BaIrO3 in Pm-3m | RPBE (remark: in its own antiferromagnetic order) | magnetization M: 0.00 μB per atom [experiment: BaIrO3 (9-layer polytype, C2/m): saturation moment per atom 0.006 μB (5 K, magnetisation)]
spinel Ti₂LiO₄ in Fd-3m | PBE+D3 | magnetization M: 0.00 μB per atom